First-principles data

compound; space group; system; functional; remark; result; experimental value
silicon carbide (SiC); P6₃mc; neutral V(Si), Wyckoff 2b, x = 1/3, y = 2/3, z = 0.88, under silicon-rich conditions; DFT (r2SCAN); -; E_f 7.55 eV; -
cubic YIr₂(111) grown on monoclinic SrAl₄O₇(100); -; -; r2SCAN+rVV10; -; dipole-induced potential shift at the interface 1.35 eV; -
MgGaAlTe2Se2; C2; -; r2SCAN+rVV10; -; "Mg a-axis RMS displacement at 298 K 0.118 Å; root-mean-square displacement of magnesium atoms along b at 298 K 0.141 Å; √⟨u_c²⟩ of Mg at 298 K 0.126 Å; Ga a-axis RMS displacement at 298 K 0.110 Å; root-mean-square displacement of gallium atoms along b at 298 K 0.112 Å; √⟨u_c²⟩ of Ga at 298 K 0.109 Å"; -
SnZnAsP; R3m; -; DFT (r2SCAN); -; "rms vibrational amplitude of zinc along a single axis at T = 298 K 0.110 Å; rms vibrational amplitude of tin along a single axis at T = 298 K 0.099 Å; rms vibrational amplitude of arsenic along a single axis at T = 298 K 0.097 Å; rms vibrational amplitude of phosphorus along a single axis at T = 298 K 0.098 Å"; -
SnGe₇Te₈; R3m; Gd(Sn), Δμ at the growth limit of lowest defect ΔH_f; r2SCAN+rVV10 with HSE06 band edges; further charges may be stable; "charge-state +1 formation energy (E_F at the VB maximum) 0.82 eV; charge-state 0 formation energy (E_F at the VB maximum) 1.38 eV"; -
Pn-3m SiC2N4(110) on P-43m Cu3NbSe4(110); -; -; r2SCAN+rVV10; -; minimum interfacial distance 1.94 Å; -
Sc2TiCo5Si2; P4/mbm; -; r2SCAN+SOC; -; "orbital magnetic moment of scandium with spins along c -0.009 Bohr magnetons; orbital magnetic moment of silicon with spins along c 0.000 Bohr magnetons; orbital moment of Sc for a-axis magnetisation -0.009 Bohr magnetons; orbital moment of Si for a-axis magnetisation -0.002 Bohr magnetons"; -
Na4MgTeO6; C2, monoclinic; Ho on the Na site, 2b site (0, 0.16, 0.5), under growth conditions most favorable to the defect; r2SCAN with HSE06 band edges; further charges may be stable; defect formation enthalpy with the Fermi energy at midgap 0.53 eV; -
La2Au6Zn; P-3m1; 197Au Mössbauer spectrum; DFT (r2SCAN); -; "Mössbauer quadrupole splitting of gold -1.08 mm/s; principal component of the electric field gradient at the gold site -9.70 ×10²¹ V/m²; quadrupole asymmetry parameter for gold 0.54"; -
Bi₃Mg₃La; R3̄; -; r2SCAN+rVV10 and r2SCAN; -; polaron mass for electrons 0.57 m_e; -
IrMg₄Sr; Pmma; -; DFT (r2SCAN); -; "absolute value of the nuclear quadrupole coupling constant of iridium 179 MHz; highest-frequency Ir NQR line 91.6 MHz"; -
Al₂Ga₂Mn₁₁V; R3̄m; -; r2SCAN+SOC; -; "magneto-crystalline anisotropy energy density K_MCA -0.12 MJ/m³; anisotropy energy E_ani -0.014 meV per magnetic atom"; -
AgCuZnSnTe4; I-4; -; r2SCAN+rVV10; -; "rms vibrational amplitude of silver along a single axis at T = 0 K 0.052 Å; rms vibrational amplitude of copper along a single axis at T = 0 K 0.053 Å; rms vibrational amplitude of zinc along a single axis at T = 0 K 0.052 Å; rms vibrational amplitude of tin along a single axis at T = 0 K 0.041 Å; rms vibrational amplitude of tellurium along a single axis at T = 0 K 0.041 Å"; -
a-DyO₀.₉₁N₀.₃₉ in contact with 4H-SiC; -; -; r2SCAN with hybrid band edges; "a learned potential made the glass; this method failed a lab check: barrier for electrons; 4f levels left out"; CBO (insulator − the semiconductor) -0.109 eV; -
AuGeTe₂; Pmm2; 197Au Mössbauer spectrum; r2SCAN+rVV10; -; Mössbauer quadrupole splitting of gold 0.07 mm/s; -
Hg₂ReO₆H; Cm; -; r2SCAN+rVV10; -; "principal component of the electric field gradient at the mercury site -54.9 ×10²¹ V/m²; quadrupole asymmetry parameter for mercury 0.18; absolute value of the nuclear quadrupole coupling constant of mercury 514 MHz; highest-frequency Hg NQR line 258 MHz"; -
Bi₂Sr₂Ba₂S; I4/mmm; -; HSE06+SOC; -; "intrinsic thermopower at 600 K with a scattering rate proportional to the density of states -345 uV/K; intrinsic thermopower at 900 K with a scattering rate proportional to the density of states -228 uV/K"; -
Bi₄Te₅S; Cm; -; r2SCAN+SOC; The undoped crystal's own electrons and holes change the coefficient by 10 μV/K or more up to 10¹⁹ per cm³ at 300 K, up to 10²⁰ at 600 K and up to 10²⁰ at 900 K, and the second set's often at heavier doping and lower temperature too. Those values hang on the gap, and on giving electrons and holes the same relaxation time. r2SCAN usually makes a gap too narrow. HSE06 gives these bands a gap of 0.04 eV; "undoped Seebeck coefficient along the best-conducting direction at 600 K -17 uV/K; undoped Seebeck coefficient along the best-conducting direction at 900 K -16 uV/K; Seebeck coefficient S of the undoped material at 600 K along the axis of second-highest conductivity -28 uV/K; Seebeck coefficient S of the undoped material at 900 K along the axis of second-highest conductivity -26 uV/K"; -
quadruple perovskite SmCu3Mn4O12; Im-3; -; DFT (r2SCAN); -; "Curie point with 4f moments omitted 300 K; T_MF (4f moments excluded) 341 K; Curie-Weiss temperature Θ_CW (4f moments not included) 341 K; magnon energy bandwidth 88 meV; stiffness constant D in the magnon dispersion E = Dq² 335 meV Å²; A_ex 7.0 pJ/m"; -
V₂OsRbO₈; P1̄; -; hybrid DFT (HSE06); -; computed minimum direct band gap 2.04 eV; -
GaIr₂La₂; C2/c; 193Ir Mössbauer spectrum; DFT (r2SCAN); -; "Mössbauer quadrupole splitting of iridium 6.31 mm/s; principal component of the electric field gradient at the iridium site 37.8 ×10²¹ V/m²; quadrupole asymmetry parameter for iridium 0.72"; -
Ca₂N₂S; C2/c; -; DFT (r2SCAN); -; "rms vibrational amplitude of calcium along a single axis at T = 0 K 0.053 Å; rms vibrational amplitude of nitrogen along a single axis at T = 0 K 0.070 Å; rms vibrational amplitude of sulfur along a single axis at T = 0 K 0.052 Å"; -
LaCuOSe; P4/nmm; on the r2SCAN structure; G₀W₀@r2SCAN, plus r2SCAN's shift by spin-orbit coupling; -; computed minimum direct band gap 2.77 eV; band gap 2.8 eV (powder, diffuse reflectance absorption edge)
iridium trifluoride (IrF₃); Fd3̄m; 193Ir Mössbauer spectrum; DFT (r2SCAN); -; "Mössbauer quadrupole splitting of iridium 0.51 mm/s; principal component of the electric field gradient at the iridium site 3.28 ×10²¹ V/m²; quadrupole asymmetry parameter for iridium 0.00"; -